| compound | symmetry | system | method | theoretical minimum direct band gap [eV] | median photon energy hν for optical transitions [eV] | experiment |
|---|---|---|---|---|---|---|
| orthorhombic perovskite TiCdO3 | Pnma | uniaxially strained by +0.8% along [001] | M08-SO | 6.957 | 10.81 | unstrained TiCdO3 (Pnma): band gap 2.8 eV (powder, diffuse reflectance) |